First-principles data

Compound; Symmetry; System; Method; Calculated bandgap energy [eV]; lab value
Cu2Al3; #166; (10-11)-oriented surface, 4.9 Å thick film; PBE; 0.00; -
Na2CuF4; P21/c; -; HSE06; 4.96; -
Ba4Sn3PbS8; P1; -; HSEsol; 2.28; -
BiSbTe3; #160; freestanding sheet, 1 monolayer; HSE06@PBE; 1.23; -
HfTiZr2O8; #111; -; vdW-DF-cx; 3.29; -
LuNi2B2C; #139; (100)-oriented surface, 3.5 Å thick film; r2SCAN; 0.00; bulk LuNi2B2C (I4/mmm): band gap = 0 eV (a metal, no gap)
VCrTe3; R-3; -; PBE; 0.00; -
HfS3; P21/m; -; optB86b-vdW; 1.02; optical gap = 2.8 eV (ZrSe3 type, optical absorption)